With PET-MAD-S 1.6 (machine-learned potential), we obtain for AlB2-type B2Zr a volume of 10.3 Å³ per atom. Experimentally, B2Zr (P6/mmm) has a volume of 10.18 Å³/atom (diffraction).
With vdW-DF2, we obtain for an isolated sheet of P2Si (space group No. 55) (3L) an electron affinity of 4.13 eV.
With PET-MAD-S 1.6 (machine-learned potential), we obtain for a neutral missing Sb atom (site 3 of 6) in AlGaSb2 (space group No. 6) (24-atom cell, μ_i = μ_i(pure element)) a formation energy of 3.80 eV.
Calculations on an As-on-Ge substitution (site 5 of 5) in GeSi (space group No. 8) (substitution level 1/15) with AM05 (remark: doubtful: it includes the strain energy of another functional's geometry) yield a substitution energy of 0.59 eV.
With LDA, we obtain for a slab model of the (110) surface of CeTe (≈8 Å thick, Ce → Bi substitution at the outermost Ce sites) a largest spin moment on one atom of 0.520 μB.
With GGA-PBEsol, we obtain for the (11-20) face of wurtzite SZn (film thickness 7.7 Å) a computed smallest direct gap of 2.564 eV. Measurements on bulk SZn (2H, P63mc) find a band gap of 3.91 eV (2 K, gap at Gamma).
Calculations on a neutral missing F atom in matlockite-type BaClF (space group No. 129) (24 atoms/cell) with GGA-PBEsol yield a net spin moment of the cell of 1 μB and a largest spin moment on one atom of 0.028 μB.
Calculations on the (11-20) face of NiSeTe (space group No. 156) (film thickness 3.7 Å) with LDA (remark: doubtful: the gap is so narrow that the bands may be crossed or inverted) yield a computed smallest direct gap of 0.588 eV.
With PET-OMat-S (machine-learned potential), we obtain for the (11-20) face of AlGaO3 (space group No. 161) (film thickness 7.3 Å) a surface energy of 1.52 J/m².
With AM05, we obtain for the (010) face of AsNb3P2 (space group No. 44) (film thickness 15.2 Å) a work function of 4.27 eV.
Calculations on C10Si8SnTi (space group No. 160) with GGA-PBE yield a highest zone-centre vibration of the computed cell of 918.2 cm⁻¹.
With LDA, we obtain for the (001) surface of rock-salt SnTe (space group Fm-3m) (15.7 Å film) (remark: doubtful: it includes the strain energy of another functional's geometry) a surface energy of 0.30 J/m².
With GGA-PBE, we obtain for the (100) face of CaMg2S5Sn2 (space group No. 139) (film thickness 4.0 Å) a computed band gap of 2.15 eV.
Calculations on Al4As2PSb (space group No. 111) with PET-OMat-S+D3(BJ) (machine-learned potential) yield a formation energy of -0.33 eV per atom.
Calculations on the (010) face of CdMgO4Zn2 (space group No. 8) (film thickness 8.4 Å) with MACE-MPA-0 (machine-learned potential) yield a surface energy of 0.87 J/m².
With PET-MAD-S 1.6 (machine-learned potential), we obtain for the (11-20) face of AgSe2Sn (space group No. 166) (film thickness 6.1 Å) a surface energy of 0.34 J/m².